First-principles data

Task: estimate the r²SCAN+rVV10 result for TmOI (P4/nmm, No. 129).
Answer: high-frequency edge of the phonon DOS 619 cm-1, highest zone-center longitudinal optical phonon frequency 575 cm-1, arithmetic mean of the phonon frequencies 225 cm-1, Θ_D from the first moment of the phonon DOS 432 K, max. phononic bandgap width 158 cm-1 and zero-point energy 41.9 meV per atom

Q: What does DFT (r2SCAN) give for Ag₂AuVS₄ (I4̄2m, No. 121) (remark: has imaginary modes; may be too low, without LO-TO splitting)?
A: The high-frequency edge of the phonon DOS is 461 cm-1.

Task: estimate the DFT (r2SCAN) result for Y₂InSbO₇ (Imma, No. 74).
Answer: high-frequency edge of the phonon DOS 813 cm-1, arithmetic mean of the phonon frequencies 346 cm-1, Θ_D from the first moment of the phonon DOS 663 K, max. phononic bandgap width 20 cm-1, zero-point energy 64.3 meV per atom and mass-specific isochoric heat capacity at 298 K 0.404 J/g·K

Task: estimate the DFT (r2SCAN) result for scheelite-type KIO₄.
Answer: high-frequency edge of the phonon DOS 884 cm-1, highest zone-center longitudinal optical phonon frequency 884 cm-1, arithmetic mean of the phonon frequencies 329 cm-1, Θ_D from the first moment of the phonon DOS 631 K, max. phononic bandgap width 463 cm-1 and zero-point energy 61.1 meV per atom

Q: What does r²SCAN+rVV10 give for Sr₃BiAs (Pmmn, No. 59)?
A: The high-frequency edge of the phonon DOS is 184 cm-1, the highest zone-center longitudinal optical phonon frequency is 184 cm-1, the arithmetic mean of the phonon frequencies is 99 cm-1, the Θ_D from the first moment of the phonon DOS is 191 K, the max. phononic bandgap width is 0 cm-1 and the zero-point energy is 18.5 meV per atom.

Task: estimate the DFT (r2SCAN) result for TaMnRuSn (F-43m) (remark: may be too low, without LO-TO splitting).
Answer: high-frequency edge of the phonon DOS 301 cm-1

Task: estimate the DFT (r2SCAN) result for BaSr₄Au₂O₈ (I4/mmm, No. 139).
Answer: high-frequency edge of the phonon DOS 634 cm-1, highest zone-center longitudinal optical phonon frequency 625 cm-1, arithmetic mean of the phonon frequencies 263 cm-1, Θ_D from the first moment of the phonon DOS 505 K, max. phononic bandgap width 63 cm-1 and zero-point energy 48.9 meV per atom

Q: What does DFT (r2SCAN) give for Sm3ReO7 (Amm2)?
A: The high-frequency edge of the phonon DOS is 789 cm-1, the arithmetic mean of the phonon frequencies is 318 cm-1, the Θ_D from the first moment of the phonon DOS is 609 K, the max. phononic bandgap width is 29 cm-1, the zero-point energy is 59.1 meV per atom and the mass-specific isochoric heat capacity at 298 K is 0.293 J/g·K.

Q: What does DFT (r2SCAN) give for MgPa₄O₁₀ (I4/m, No. 87) (remark: may be too low, without LO-TO splitting)?
A: The high-frequency edge of the phonon DOS is 532 cm-1.

Q: What does DFT (r2SCAN) give for Mg₆Sn₂Si (Immm, No. 71) (remark: may be too low, without LO-TO splitting)?
A: The high-frequency edge of the phonon DOS is 320 cm-1.

Q: What does DFT (r2SCAN) give for MgAlTiS₄ (Imma, No. 74) (remark: has imaginary modes; may be too low, without LO-TO splitting)?
A: The high-frequency edge of the phonon DOS is 418 cm-1.

Q: What does DFT (r2SCAN) give for AgCuVO₄ (Pnma, No. 62)?
A: The high-frequency edge of the phonon DOS is 911 cm-1, the highest zone-center longitudinal optical phonon frequency is 911 cm-1, the arithmetic mean of the phonon frequencies is 333 cm-1, the Θ_D from the first moment of the phonon DOS is 638 K, the max. phononic bandgap width is 179 cm-1 and the zero-point energy is 61.9 meV per atom.
Experimentally, it has a Debye temperature of 342 K (orthorhombic, powder, calorimetric, relaxation calorimetry).

Q: What does r²SCAN+rVV10 give for CaY₂S₄ (Fd3̄m, No. 227)?
A: The high-frequency edge of the phonon DOS is 359 cm-1, the highest zone-center longitudinal optical phonon frequency is 359 cm-1, the arithmetic mean of the phonon frequencies is 197 cm-1, the Θ_D from the first moment of the phonon DOS is 377 K, the max. phononic bandgap width is 24 cm-1 and the zero-point energy is 36.6 meV per atom.

Q: What does r²SCAN+rVV10 give for BiAsTeSe₂ (R3m, No. 160)?
A: The high-frequency edge of the phonon DOS is 214 cm-1, the highest zone-center longitudinal optical phonon frequency is 212 cm-1, the arithmetic mean of the phonon frequencies is 106 cm-1, the Θ_D from the first moment of the phonon DOS is 203 K, the max. phononic bandgap width is 0 cm-1 and the zero-point energy is 19.7 meV per atom.

Task: estimate the DFT (r2SCAN) result for Zn₂Fe₂OTe₃ (P4̄m2, No. 115).
Answer: high-frequency edge of the phonon DOS 348 cm-1 and highest zone-center longitudinal optical phonon frequency 340 cm-1

Task: estimate the r²SCAN+rVV10 result for C₁₄H₁₆Ag₂F₆N₆O₈S₂ (C2/m, No. 12).
Answer: high-frequency edge of the phonon DOS 3679 cm-1 and highest zone-center longitudinal optical phonon frequency 3674 cm-1

Task: estimate the r²SCAN+rVV10 result for HgCd₂S₃ (Cc, No. 9).
Answer: high-frequency edge of the phonon DOS 299 cm-1, arithmetic mean of the phonon frequencies 166 cm-1, Θ_D from the first moment of the phonon DOS 319 K, max. phononic bandgap width 75 cm-1, zero-point energy 30.9 meV per atom and mass-specific isochoric heat capacity at 298 K 0.267 J/g·K

Q: What does DFT (r2SCAN) give for KNaPrNbO₅ (P4/nmm, No. 129)?
A: The high-frequency edge of the phonon DOS is 853 cm-1, the highest zone-center longitudinal optical phonon frequency is 853 cm-1, the arithmetic mean of the phonon frequencies is 307 cm-1, the Θ_D from the first moment of the phonon DOS is 590 K, the max. phononic bandgap width is 60 cm-1 and the zero-point energy is 57.2 meV per atom.

Q: What does r²SCAN+rVV10 give for CdGaSbTe (R3m, No. 160)?
A: The high-frequency edge of the phonon DOS is 219 cm-1, the highest zone-center longitudinal optical phonon frequency is 219 cm-1, the arithmetic mean of the phonon frequencies is 123 cm-1, the Θ_D from the first moment of the phonon DOS is 236 K, the max. phononic bandgap width is 7 cm-1 and the zero-point energy is 22.8 meV per atom.

Q: What does DFT (r2SCAN) give for KNaLaTaO₅ (P4/nmm, No. 129)?
A: The high-frequency edge of the phonon DOS is 856 cm-1, the highest zone-center longitudinal optical phonon frequency is 856 cm-1, the arithmetic mean of the phonon frequencies is 300 cm-1, the Θ_D from the first moment of the phonon DOS is 575 K, the max. phononic bandgap width is 68 cm-1 and the zero-point energy is 55.7 meV per atom.

Task: estimate the DFT (r2SCAN) result for PdSeO₃ (Pnma, No. 62).
Answer: high-frequency edge of the phonon DOS 854 cm-1, highest zone-center longitudinal optical phonon frequency 854 cm-1, arithmetic mean of the phonon frequencies 356 cm-1, Θ_D from the first moment of the phonon DOS 683 K, max. phononic bandgap width 116 cm-1 and zero-point energy 66.2 meV per atom

Q: What does DFT (r2SCAN) give for mawsonite (Cu₆Fe₂SnS₈) (remark: may be too low, without LO-TO splitting)?
A: The high-frequency edge of the phonon DOS is 374 cm-1.

Q: What does DFT (r2SCAN) give for YAg₃P₂S₈ (C2/c, No. 15)?
A: The high-frequency edge of the phonon DOS is 586 cm-1, the highest zone-center longitudinal optical phonon frequency is 585 cm-1, the arithmetic mean of the phonon frequencies is 222 cm-1, the Θ_D from the first moment of the phonon DOS is 425 K, the max. phononic bandgap width is 105 cm-1 and the zero-point energy is 41.2 meV per atom.

Task: estimate the r²SCAN+rVV10 result for CsAg₄Cl₇ (Immm, No. 71) (remark: may be too low, without LO-TO splitting).
Answer: high-frequency edge of the phonon DOS 295 cm-1